First-principles data

Crystal & Space group & System & Theory & Remark & Result & experiment \\
\hline
AlB3N4 & Imm2 & at 1 GPa & GFN1-xTB (tight binding) & - & calculated band gap 0.56 eV & - \\
titanium monosilicide & Cmmm & -1.2% uniaxial strain along [001] & GGA-PBEsol & without LO-TO splitting & top zone-centre optical mode 373 cm-1 & - \\
Al4N3P & P3m1 & - & GGA-PBEsol & without LO-TO splitting & top zone-centre optical mode 746 cm-1 & - \\
NiCoFe$_6$ & Amm2 & -0.5% biaxial strain in the (001) plane & vdW-DF & - & total magnetic moment per atom 2.15 μB/atom & - \\
La$_4$S$_3$Te$_3$ & R3m & - & r2SCAN+rVV10 & - & electron band mass 0.85 m_e & - \\
ilmenite-type manganese metagermanate & R$\bar{3}$ & +2.4% biaxial strain in the (0001) plane & GGA-PBEsol & - & lattice parameter a 5.130 angstrom; lattice parameter c 14.01 angstrom; crystal density 5.478 g/cm³; mean NN distance 1.942 angstrom; shortest Ge–X distance (X in the first shell) 1.906 angstrom; maximum distance from Ge to its first-shell neighbors 1.973 angstrom & MnGeO3 (ilmenite, R-3): a = 5.015 Å (high-pressure phase); unstrained MnGeO3 (orthopyroxene (enstatite type), Pbca): density 4.777 g/cm³ (X-ray lattice constants) \\
HfO2 & P42/mnm & on the lattice of RuO2 & HSE & - & calculated minimum direct band gap 6.278 eV & unstrained HfO2 (phase not stated): smallest direct gap 5.9 eV \\
rhombohedral LaGaO3 & R-3c & started as R3c & GGA-PBE & - & cell volume per atom 12.1 Å³ per atom & volume 11.91 Å³/atom (diffraction) \\
B20 SnRh & - & -1% uniaxial strain along [110] & r²SCAN & - & strain energy E$_s$ 0.950 meV atom⁻¹; uniaxial tensile stress (negative in compression) -1.708 GPa & - \\
Al$_3$Zr$_2$Sc$_2$ & P6/mmm & on the lattice of Sc2Ta2Al3 & GGA-PBEsol & - & calculated band gap 0.00 eV & - \\
MgCdZnS3 & P3m1 & +1.2% biaxial strain in the (0001) plane & PET-OMat-S+D3(BJ) (machine-learned potential) & - & strain energy E$_s$ 2.182 meV atom⁻¹; avg. in-plane stress (+ = tension) 1.279 GPa & - \\
Cd$_4$MgS$_5$ & I$\bar{4}$ & - & GGA-PBEsol & - & electron band mass 0.15 m_e & - \\
VTi$_2$HfN$_4$ & P2/m & on the lattice of HfTi2NbN4 & GGA-PBE & - & total magnetic moment per atom 0.12 μB/atom & - \\
InGa2AlO6 & R3 & -1.2% biaxial strain in the (0001) plane & GGA-PBEsol & - & cell volume per atom 10.0 Å³ per atom & - \\
HfNb$_3$O$_8$ & Imm2 & - & MACE-MPA-0 (machine-learned potential) & - & bulk elastic modulus 213 GPa & - \\
SnTiS$_4$ & - & nanosheet & GGA-PBE & - & conduction band minimum below the vacuum level 6.32 eV & - \\